First-principles data

| Formula | Symmetry | System | Method | Remark | Result | measured |
|---|---|---|---|---|---|---|
| MgSnN2 | R3m | on the lattice of MgGeN2 | DFT-PBE | without LO-TO splitting | top optical phonon 745 cm⁻¹ | - |
| InBi | P63mc | on the lattice of InSb | PET-OMat-S (machine-learned potential) | - | lowest optical phonon at the zone centre (negative if imaginary) 14.44 cm⁻¹ | - |
| VNbC2 | P-6m2 | - | DFT-r2SCAN | doubtful: it includes the strain energy of another functional's geometry | energy of formation -0.21 eV per atom | - |
| Co2MoVP4 | P-6m2 | +1.5% uniaxial strain along [0001] | DFT (LDA) | - | density of states within about 0.2 eV of the Fermi level 0.428 states/eV per atom; energy relative to the unstrained cell 2.528 meV/atom; uniaxial stress, positive in tension 4.558 GPa | - |
| ordered MoS<sub>0.5</sub>Se<sub>1.5</sub> | - | two-dimensional (2D) nanosheet | DFT-PBEsol | doubtful | electron affinity 4.07 eV | - |
| GaAs | F-43m | on the lattice of GaP | DFT-r2SCAN | without LO-TO splitting | top optical phonon 306 cm⁻¹ | unstrained GaAs (F-43m): highest zone-centre phonon 268.2 cm⁻¹ (far-infrared ellipsometry) |
| SnPtS<sub>4</sub> | #10 | (100) biaxial strain, ε = +0.5% | GW (G₀W₀@PBE) | - | calculated band gap 1.31 eV | - |
| WTa2CN2 | P-6m2 | - | DFT-PBEsol | - | density of states within about 0.2 eV of the Fermi level 0.272 states/eV per atom; Drude plasma energy (mean over directions) 2.339 eV; Drude plasma energy (in the basal plane) 2.806 eV; resistivity times mean free path, ρλ (mean over directions) 26.04 10⁻¹⁶ Ω m²; resistivity times mean free path, ρλ (in the basal plane) 18.01 10⁻¹⁶ Ω m²; resistivity times mean free path, ρλ (along c) 239.7 10⁻¹⁶ Ω m² | - |